DFT results

- Y4PtPTe2 (P2/m): r2SCAN+rVV10 reflectance trough wavelength 700 nm, dip reflectance 20 %
- Ga4SnSb2Se (I-42m): r2SCAN+rVV10 nearest-neighbour Ga–Se distance 2.57 Å, nearest-neighbour Ga–Sn distance 2.61 Å, nearest-neighbour Ga–Sb distance 2.63 Å
- orthorhombic SrAl2O4 (Pnma, no. 62): r2SCAN m_e* 0.68 m_e
- AgZn4Ga (C2/m): r2SCAN unscreened free-electron (Drude) plasma energy 8.12 eV, smallest principal Drude plasma energy ħω_p 7.89 eV, lowest plasmon energy 12.05 eV, localized surface plasmon resonance quality factor −ε_1/ε_2 at 633 nm 1.0, absorptance averaged over the solar spectrum in the opaque limit 20 %, light transmittance τ_v of a 10 nm layer 13 %
- tetragonal VRuIr6 (P4/mmm, no. 123): r2SCAN Fermi-level DOS projected onto V 3d orbitals (per eV per V atom) 1.11, Fermi-level DOS projected onto Ru 4d orbitals (per eV per Ru atom) 1.53, Fermi-level DOS projected onto Ir 5d orbitals (per eV per Ir atom) 0.57
- Y6CSe2 (P21/c): r2SCAN+rVV10 number of 4d electrons per yttrium atom in filled states 2.1, barycentre of the filled part of the Y 4d band referenced to the Fermi energy -1.94 eV, number of 2p electrons per carbon atom in filled states 3.3, barycentre of the filled part of the C 2p band referenced to the Fermi energy -2.46 eV, number of 4p electrons per selenium atom in filled states 4.5, barycentre of the filled part of the Se 4p band referenced to the Fermi energy -5.02 eV
- monoclinic C17H16Br2N2 (P2_1, no. 4): r2SCAN+rVV10 average Bader charge of C 0.10 e, average Bader charge of H 0.04 e, average Bader charge of N -1.11 e, average Bader charge of Br -0.09 e
- hexagonal SrNiAs (P-6m2, no. 187): r2SCAN average Bader volume of Sr 18.9 Å^3, average Bader volume of Ni 18.6 Å^3, average Bader volume of As 27.1 Å^3
- TlGe2VBr8 (P-3): r2SCAN+U+rVV10 E_f -0.8 eV per atom
- monoclinic ZrTi3Si4 (Pm, no. 6): r2SCAN bulk modulus K 152 GPa
- rhombohedral Tl3PbU3Se8 (R-3m, no. 166): r2SCAN+rVV10 net spin moment 0.5 Bohr magnetons per atom
- monoclinic La2Hf2O7 (P2_1, no. 4): r2SCAN+SOC spin splitting ΔE_VB 8 meV, spin-splitting energy ΔE (CB) 0.00 meV, linear spin-splitting coefficient of the conduction band 0.07 eV Å
- tetragonal Tb2Pd2Pb (P4/mbm, no. 127): r2SCAN (remark: metallic, and in good metals electrons carry most of the heat) bulk/shear modulus ratio 2.81, longitudinal acoustic velocity 3.51 km/s, transverse elastic wave velocity v_t 1.72 km/s, average speed of sound 1.93 km/s, T_Debye 204 K, minimum phonon thermal conductivity 0.49 W m⁻¹ K⁻¹
- orthorhombic Ca3IrCu2 (Pnma, no. 62): r2SCAN E_f -0.2 eV per atom
- tetragonal La2Ni4Ge3P (P4mm, no. 99): r2SCAN shear modulus 55.5 GPa, Young's modulus of elasticity 143 GPa, Poisson's ratio ν 0.29, theoretical density 7.51 g/cm³, bulk modulus (K) 113 GPa, Ranganathan–Ostoja-Starzewski anisotropy index 0.26
- tetragonal MgTi2In4 (I4/mmm, no. 139): r2SCAN principal component of the electric field gradient at the magnesium site 0.85 ×10²¹ V/m², (V_xx − V_yy)/V_zz at the Mg site 0.00, abs(C_Q) for Mg 4.09 MHz, frequency of the uppermost Mg NQR line 1.23 MHz, principal component of the electric field gradient at the titanium site -2.89 ×10²¹ V/m², (V_xx − V_yy)/V_zz at the Ti site 0.31
- NbNiIr (P63/mmc): r2SCAN number of 4d electrons per niobium atom in filled states 4.3, barycentre of the filled part of the Nb 4d band referenced to the Fermi energy -3.83 eV, number of 3d electrons per nickel atom in filled states 8.8, barycentre of the filled part of the Ni 3d band referenced to the Fermi energy -2.84 eV, number of 5d electrons per iridium atom in filled states 7.9, barycentre of the filled part of the Ir 5d band referenced to the Fermi energy -3.92 eV
- LaCo3Si7 (R-3c): r2SCAN spectral reflectance R(λ) at 450 nm 50 %, spectral reflectance R(λ) at 550 nm 50 %, spectral reflectance R(λ) at 633 nm 51 %, spectral reflectance R(λ) at 650 nm 51 %
- monoclinic TiNb2O7 (Cm, no. 8): r2SCAN shifted to the HSE06 gap refractive index at 589 nm in a direction 24° from the a axis 2.25, refractive index along the b axis at 589 nm 2.27, n (λ = 589 nm, E at 54° to c) 2.34; vs observed: TiNb2O7 (alloy, C2/m): refractive index = 2.37 (at 589 nm, spectroscopic ellipsometry)
- tetragonal RbPu2Cl5 (I4/mcm, no. 140): r2SCAN+U average Bader charge of Rb 0.88 e, average Bader charge of Pu 1.54 e, average Bader charge of Cl -0.79 e
- monoclinic Yb2CoFeO6 (C2/m, no. 12): r2SCAN+U nearest-neighbour Co–O distance 1.89 Å, nearest-neighbour Fe–O distance 1.98 Å, nearest-neighbour Yb–O distance 2.20 Å
- monoclinic Mn(NH3)2Br2 (C2/m, no. 12): r2SCAN+U+rVV10 average Bader charge of Mn 1.41 e, average Bader charge of N -1.21 e, average Bader charge of H 0.42 e, average Bader charge of Br -0.74 e
- C5H13ClN2O2 (P21): r2SCAN+rVV10 principal component of the electric field gradient at the chlorine site -1.73 ×10²¹ V/m², (V_xx − V_yy)/V_zz at the Cl site 0.39, abs(C_Q) for Cl 3.41 MHz, frequency of the uppermost Cl NQR line 1.75 MHz
- tetragonal W4Mn (I4/m, no. 87): r2SCAN density of states at the Fermi energy 0.87 per eV per atom
- monoclinic C12H8CuI2N2O4 (P2_1/c, no. 14): r2SCAN+rVV10 m_e* 49.00 m_e
- cubic LaCu3Ni4O12 (Im-3, no. 204): r2SCAN+U average volume per atom 10 Å³ per atom
- CuV2F12 (P-1): r2SCAN+rVV10 C11 39.1 GPa, C12 14.7 GPa, C13 13.3 GPa, C22 80.3 GPa, C23 14.4 GPa, C33 39.5 GPa
- Ba2CuMn2F14 (C2/c): r2SCAN+U shifted to the HSE06 gap long-wavelength refractive index 1.59, electronic dielectric constant 2.53, index of refraction n for 589 nm light 1.61, Δn (long-wavelength limit) 0.005, Δn(589 nm) 0.007, Abbe number 37
- tetragonal Sc3NiPd2 (P4/mmm, no. 123): r2SCAN average Bader volume of Sc 10.9 Å^3, average Bader volume of Ni 21.3 Å^3, average Bader volume of Pd 24.4 Å^3
- rhombohedral Ba2LaTaO6 (R-3, no. 148): r2SCAN principal component of the electric field gradient at the barium site 5.83 ×10²¹ V/m², (V_xx − V_yy)/V_zz at the Ba site 0.00, abs(C_Q) for Ba 33.3 MHz, frequency of the uppermost Ba NQR line 16.6 MHz, principal component of the electric field gradient at the lanthanum site 6.87 ×10²¹ V/m², (V_xx − V_yy)/V_zz at the La site 0.00
- HfPd (Cmcm): r2SCAN CIELAB lightness L* 78, a* -1, b* 8, C*_ab 8
- monoclinic Ca9CdO10 (C2/m, no. 12): r2SCAN+SOC spin splitting ΔE_VB 0.00 meV, linear-in-k valence-band spin-splitting parameter 0.00 eV Å, spin-splitting energy ΔE (CB) 0.00 meV, linear spin-splitting coefficient of the conduction band 0.00 eV Å